DFT results

Compound & Space group & Case & Functional & Remark & Result & experimental value \\
\hline
NbSiC$_2$ & P6$_3$mc & - & revPBE & - & DOS near E$_F$ (about ±0.4 eV) 0.409 states/eV per atom & - \\
SrBiS$_2$F & P4/nmm & sheet, 2-layer stack & vdW-DF & - & ionization energy 5.26 eV & - \\
Mg2CdCl6 & P-31m & - & SevenNet-0+D3(BJ) (machine-learned potential) & - & Hill shear modulus 10.22 GPa; Hill-averaged Young's modulus 26.07 GPa; highest phonon frequency at q = 0 for the cell used in the calculation 274.8 1/cm; excess enthalpy over a mechanical mixture of P$\bar{3}$m1 MgCl$_2$ and P$\bar{3}$m1 CdCl$_2$ 4.389 meV per atom; Voigt-Reuss-Hill Poisson ratio ν$_{VRH}$ 0.275 & - \\
V$_2$CrFe & P4/mmm & (110) surface plane, d$_{slab}$ = 6.0 Å & SevenNet-l3i5 (machine-learned potential) & - & surface energy 2.70 J/m² & - \\
ordered Ge$_{0.5}$Si$_{0.5}$O$_2$ & P2$_1$/c & (001) surface plane, d$_{slab}$ = 4.7 Å & DFT-PBEsol & - & electron affinity (EA) 4.33 eV & - \\
LaGaAl & - & (100) film, around 13 Å in thickness, indices relative to the ordered structure's axes & DFT-PBE & - & DOS near E$_F$ (about ±0.2 eV) 0.956 states/eV per atom & - \\
ordered Sn$_{0.2}$Ge$_{0.8}$Te & Cm & - & DFT-PBEsol & - & unit cell dimension a 7.421 angstrom; b-axis lattice constant 4.206 angstrom; cell length c 17.42 angstrom & - \\
Nb$_2$CN & P3m1 & Ta on the Nb site (site 1 of 6), 16.7% Ta substitution & DFT (r2SCAN) & - & unit cell dimension a 3.031 angstrom; cell length c 16.45 angstrom; mean dopant–neighbour distance over the 6 closest atoms 2.211 angstrom; relative change in volume per atom -0.036 % & - \\
TiAgAl2 & P4/mmm & neutral Ag vacancy, 32-atom cell & DFT (r2SCAN) & - & DOS near E$_F$ (about ±0.4 eV) 0.473 states/eV per atom & - \\
Na$_3$Ag$_5$Se$_4$ & P$\bar{4}$3m & - & DFT-PBEsol & - & highest phonon frequency at q = 0 for the cell used in the calculation 230.0 1/cm & - \\
SiGe3N4O2 & P1 & Se substituting for N (site 2 of 4), 1 in 12 & LAK & doubtful: it includes the strain energy of another functional's geometry & substitution energy 4.45 eV & - \\
InTe & P63/mmc & sheet, 3 layers & PBE+D3(BJ) & - & energy of cleavage 0.31 J/m² & - \\
ordered GaTe$_{0.5}$Se$_{0.5}$ & P3m1 & - & PBE+D3(BJ) & - & calculated minimum direct band gap 0.314 eV & GaTe0.5Se0.5 (alloy, monoclinic, C2/m): band gap 1.8 eV (nanostructure, photoluminescence) \\
wurtzite CdS & P63mc & (10-10) surface, 14.5 Å film & PBE0@PBE & - & ionization energy 6.99 eV & CdS (P63mc): ionisation energy 7.26 eV (photoemission) \\
ordered Hf$_{0.875}$Zr$_{0.125}$Si & C2 & - & PET-OMat-S (machine-learned potential) & - & V/N 17.2 Å^3/atom & - \\
PtNi$_2$ & P$\bar{3}$m1 & - & DFT-PBEsol & - & unit cell dimension a 2.629 angstrom; cell length c 6.154 angstrom & - \\
TiNb$_2$N$_3$ & P2$_1$/m & - & DFT (r2SCAN) & - & unit cell dimension a 2.963 angstrom; b-axis lattice constant 5.420 angstrom; cell length c 7.825 angstrom & - \\
BiInSe$_2$Te & R3m & sheet, 1 layer thick & hybrid DFT (HSE06) & - & electron affinity (EA) 4.71 eV & - \\
PbGeSTe & R3m & Bi on the Pb site, 1 out of 7 & SCAN & doubtful: it includes the strain energy of another functional's geometry & substitution energy 1.52 eV & - \\
ordered NiGe$_{0.25}$Si$_{0.75}$ & Pm & Mn on the Ni site (site 3 of 4), 1 out of 16 & DFT-PBE & - & DOS near E$_F$ (about ±0.4 eV) 0.314 states/eV per atom; spin polarization P close to the Fermi level -5.34 %; total spin magnetic moment of the cell 0.799 μB; maximum local spin moment 0.836 μB & - \\
NiPt15 & Im-3m & - & vdW-DF & - & DOS near E$_F$ (about ±0.4 eV) 1.629 states/eV per atom & - \\
Hf$_2$MoSiC$_4$ & P3m1 & N on the C site (next to 1 Hf and 3 Mo), 1 out of 16 & SCAN & - & DOS near E$_F$ (about ±0.4 eV) 0.275 states/eV per atom & - \\
FeNiSn$_2$ & P6/mmm & - & DFT (LDA) & - & net magnetization 0.42 μ_B/atom & - \\
face-centered cubic palladium & - & (111) surface plane, d$_{slab}$ = 6.8 Å & DFT-PBEsol & - & DOS near E$_F$ (about ±0.2 eV) 2.533 states/eV per atom & - \\
HfGeSi$_4$N$_8$ & I$\bar{4}$ & - & PET-OMat-S (machine-learned potential) & - & Hill shear modulus 88.48 GPa; Hill-averaged Young's modulus 232.8 GPa; highest phonon frequency at q = 0 for the cell used in the calculation 907.3 1/cm; Voigt-Reuss-Hill Poisson ratio ν$_{VRH}$ 0.316; longitudinal wave speed c$_L$ in a polycrystal 7.992 km/s; transverse sound velocity v$_t$ of the polycrystalline aggregate 4.147 km/s & - \\
Mg$_2$Sn$_2$As$_3$ & R3m & (11$\bar{2}$0) surface plane, d$_{slab}$ = 6.1 Å & DFT (r2SCAN) & doubtful: it includes the strain energy of another functional's geometry & surface energy 0.54 J/m² & - \\
Cu$_3$Se$_2$ & Cm & - & DFT-PBE & - & unit cell dimension a 9.047 angstrom; b-axis lattice constant 9.043 angstrom; cell length c 4.377 angstrom & - \\
B20 rhodium monosilicide & P2$_1$3 & neutral Rh vacancy, Si-rich limit, 32-atom supercell & DFT-PBE & doubtful & formation energy E$_f$ 0.19 eV & - \\
2-manganese tetraphosphide & P$\bar{1}$ & Pb on the P site (site 1 of 4), 1 out of 24 & DFT-PBE & - & unit cell dimension a 5.200 angstrom; b-axis lattice constant 5.886 angstrom; cell length c 5.916 angstrom; mean dopant–neighbour distance over the 4 closest atoms 2.510 angstrom; relative change in volume per atom 3.965 % & - \\
L12 Pd$_3$Sn & Pm$\bar{3}$m & (111) surface plane, d$_{slab}$ = 7.0 Å & DFT-PBE & - & avg. NN distance r$_{NN}$ 2.818 angstrom; separation of the film's two opposite outermost atomic planes 4.652 angstrom; shortest nearest-neighbor distance 2.811 angstrom & - \\
In$_2$GaSb$_3$ & I$\bar{4}$m2 & (100) surface plane, d$_{slab}$ = 9.2 Å & DFT-PBE & - & calculated bandgap energy 0.50 eV & - \\
Ga$_2$NP & P3m1 & (11$\bar{2}$0) surface plane, d$_{slab}$ = 3.6 Å & PW91 & - & electron affinity (EA) 3.10 eV & - \\